First-principles data

According to EAM (force field), TiMoCo4 [F-43m] has a bulk modulus B_0 of 166 GPa.
At the DFT (PBE) level, Zn₃PBi [Pmm2] ((001) in-plane biaxial strain of +2.4%) shows a mean atomic volume of 23.2 A^3/atom.
At the SevenNet-l3i5 (machine-learned potential) level, Na2KTe3 [P-62m] shows a bulk modulus B_0 of 20 GPa.
At the RPBE level, VPdNi [Imm2] (remark: doubtful: it includes the strain energy of another functional's geometry) shows a formation energy from the elements of -0.21 eV atom⁻¹.
At the SCAN level, Co₅Pd [Amm2] ((001) in-plane biaxial strain of +3%) shows a calculated band gap of 0.00 eV.
According to DFT (PBE), GeInGaSe₄ [I-4m2] (lattice fixed to that of GeBiGaSe₄) has a mean nearest-neighbor separation of 2.676 Å and a ⟨d_NN⟩ (In site, 6-fold coordination) of 2.801 Å.
According to DFT (PBEsol), Pt2PdNiSi4 [Pm] has an electronic density of states near the Fermi level (within about 0.2 eV) of 0.298 states/eV per atom.
According to PET-OMAD-S (machine-learned potential), ordered Ta₀.₅Nb₀.₅Mo₂P₃ [Cm] ((100) in-plane biaxial strain of -3%) has a mean atomic volume of 14.2 A^3/atom.
According to PET-OMat-S (machine-learned potential), ordered Hf₀.₄Zr₀.₂Ti₀.₄N [Cm] has a formation energy from the elements of -1.78 eV atom⁻¹.
According to PET-OMat-S (machine-learned potential), RuCoSi4 [R-3m] (at 6 GPa) has a mean atomic volume of 13.6 A^3/atom.
According to DFT-LDA, GeBi₄Te₇ [P-3m1] (sheared by +6.75% between the [11-20] and [1-100] axes) (remark: doubtful: the gap is so narrow that the bands may be crossed or inverted) has a calculated band gap of 0.09 eV. When unstrained GeBi4Te7 (P-3m1) is measured, the band gap is 0.22 eV (0 K).
At the PET-OMat-S+D3(BJ) (machine-learned potential) level, BiSb₃S₆ [R3m] shows a bulk modulus B_0 of 36 GPa.
At the DFT (r2SCAN) level, TiWO5 [Pm] (-2% biaxial strain in the (001) plane) shows a directionally averaged hole effective mass (harmonic mean) of 1.833 m0 and an average of the two in-plane principal stresses (tension taken as positive) of -9.410 GPa.
According to DFT (PBE), Ga2PAs [Cm] has a directionally averaged hole effective mass (harmonic mean) of 0.122 m0.
According to PET-OMat-S (machine-learned potential), wurtzite GaSb [P63mc] (on the lattice of AlSb) has a G_H of 27.05 GPa, a VRH-averaged elastic modulus E of 66.72 GPa, an elastic stiffness c11 of 80.42 GPa, an elastic stiffness c12 of 26.69 GPa, an elastic stiffness c13 of 17.47 GPa and an elastic stiffness c33 of 90.98 GPa. Measurements on unstrained GaSb (cubic, F-43m) find a Young's modulus of 76 GPa (298 K). Measurements on unstrained GaSb (phase not stated) find a shear modulus of 34.2 GPa (isotropic average).
According to DFT (r2SCAN), SrCeO₃ [P3m1] ((0001) in-plane biaxial strain of -1.5%) has a strain energy of 5.425 meV/atom and an average of the two in-plane principal stresses (tension taken as positive) of -3.862 GPa.
At the rSCAN level, wurtzite SiGe [P63mc] shows a mean atomic volume of 21.4 A^3/atom.
According to DFT (PBEsol), WZ InP has a calculated band gap of 0.63 eV. When InP (P63mc) is measured, the band gap is 1.42 eV (nanostructure, 300 K, photoluminescence).
According to optB86b-vdW, La2ScAlO6 [P4/mmm] (remark: doubtful: it includes the strain energy of another functional's geometry) has a formation energy from the elements of -3.59 eV atom⁻¹.
At the HSE06@PBE level, a sheet of Mo2S3Se shows a calculated minimum direct energy gap of 2.079 eV.
According to hybrid DFT (HSE06), GeZr2O6 [C222] (on the lattice of GeTi2O6) has a calculated band gap of 6.00 eV.
At the CHGNet 0.3.0+D3(BJ) (machine-learned potential) level, cubic perovskite CsCdF₃ [Pm-3m] (uniaxially strained by +1.2% along [001]) shows a mean atomic volume of 18.6 A^3/atom.
According to DFT (PBE), NbWO4 [Pmn21] (+1.2% biaxial strain in the (001) plane) has an a-axis length of 2.833 Å, a length of lattice vector b of 10.12 Å, a unit cell dimension c of 4.919 Å, a D_calc of 8.023 g/cm^3, a mean nearest-neighbor separation of 2.005 Å and a shortest O–X distance (X in the first shell) of 1.980 Å.
At the rev-vdW-DF2 level, tetragonal PbO ((001) in-plane biaxial strain of +1.5%) shows an a-axis length of 4.093 Å, a unit cell dimension c of 4.917 Å, a D_calc of 8.999 g/cm^3, a mean nearest-neighbor separation of 2.355 Å, a shortest Pb–X distance (X in the first shell) of 2.355 Å and a largest Pb–ligand distance in the first coordination shell of 2.355 Å. Measurements on unstrained PbO (litharge, tetragonal, P4/nmm) find a density of 9.334 g/cm³ (X-ray). Measurements on unstrained PbO (tetragonal, P4/nmm) find a = 3.976, c = 5.025 Å.